## NaHgPO4 in Cmcm, #63
r²SCAN results
remark: without LO-TO splitting
highest zone-center phonon: 1067 cm⁻¹

## ZrRe2 in Fd-3m
linear response in r²SCAN results
electron-phonon coupling λ: 1.57
measured: ZrRe2 (hexagonal C14 Laves (MgZn2-type), P63/mmc): electron–phonon coupling constant 0.69 (by McMillan's formula, heat capacity and Tc with McMillan inversion)

## Cs3Ta3O6(BO3)2 in P31m, #157
HSE06 results
calculated band gap: 4.17 eV

## BaBeS2 in I-42d
time-dependent LDA results
main peak of electron energy loss by TDDFT: 23.5 eV

## V3IrB4 in P-6m2
r²SCAN results
volume: 9.3 Å³ per atom

## Mo5NiGe2 (molybdenum nickel germanide) in I4/mcm, #140, compare: mixture
RPBE against the same mixture results
energy in RPBE above the mixture of its competing phases: 78 meV per atom

## LuB2C2 in P4/mbm, #127
PBEsol, Reuss's bound at 300 K results
Reuss bulk modulus at 300 K by PBEsol: 159.4 GPa

## ZnAs (zinc monoarsenide) in F-43m, #216
r²SCAN+rVV10 results
ratio of the second-greatest to the greatest of the three principal plasma energies: 1